ordered Mg0.5Zn0.5WO4 in P2, monoclinic (ε_[001] = +2.4%, uniaxial) was studied in DFT (PBEsol) (remark: doubtful), where its mh* (harmonic average over directions) equals 2.259 mₑ.
the lead hafnium titanium oxide Pb3HfTi2O9 in Cmmm, orthorhombic (under 2 GPa) was studied in r2SCAN meta-GGA (remark: doubtful), where its mh* (harmonic average over directions) equals 0.484 mₑ.
the lanthanum yttrium aluminum oxide LaYAl2O6 in R32, rhombohedral was studied in vdW-DF-cx, where its calculated smallest direct gap equals 4.522 eV.
Within optB88-vdW, elpasolite Cs2LiYCl6 (ε_[110] = -1%, uniaxial) is found to have a calculated band gap of 4.85 eV. In experiments on unstrained Cs2LiYCl6 (Fm-3m), the band gap is 7.5 eV (estimate from optical spectroscopy).
intermetallic PdFe2 in C2/c, monoclinic was studied in EAM (force field), where its arithmetic mean of the Voigt and Reuss shear moduli equals 44.60 GPa, its Young's modulus (Voigt–Reuss–Hill average) equals 122.3 GPa, its VRH Poisson's ratio equals 0.371, its isotropic aggregate VP equals 4.802 km/s, its S-wave velocity of the polycrystalline material equals 2.176 km/s and its Debye temperature derived from elastic moduli equals 312.1 K.
ordered Ba0.5Ca0.5NbO3 in Fm-3m, cubic (lattice fixed to that of BaSrNb2O6) was studied in vdW-DF-cx, where its bulk modulus B0 equals 177 GPa.
Within DFT (PBEsol), a sheet of AuGaSSe (lattice fixed to that of InGaSSe) (remark: doubtful) is found to have a vacuum work function of 5.12 eV.
cubic SrF2 in Fm-3m (+2% biaxial strain in the (110) plane) was studied in HSE06@PBE, where its calculated band gap equals 8.93 eV.
Within DFT (PBE), ordered Al0.75In0.25N in P-43m, cubic (lattice fixed to that of InGa3N4) is found to have a lowest optical phonon frequency at Γ (imaginary shown as negative) of 188.5 1/cm.
Within LAK, the titanium platinum silicide TiPt3Si4 in Pm, monoclinic is found to have a mean atomic volume of 15.6 Å³/atom.
IrAl5Cu in P-6m2 (+3% biaxial strain in the (0001) plane) was studied in PET-OMAD-S (machine-learned potential), where its mean atomic volume equals 15.3 Å³/atom.
Within DFT (PBEsol), ordered LiTa0.5Nb0.5PI in P-6m2, hexagonal is found to have a D_calc of 6.399 g/cm³, a mean nearest-neighbor separation of 2.559 angstrom, a lattice constant a of 3.553 angstrom, a unit-cell parameter c of 42.98 angstrom and an average I-site bond length (6 nearest neighbors) of 3.061 angstrom.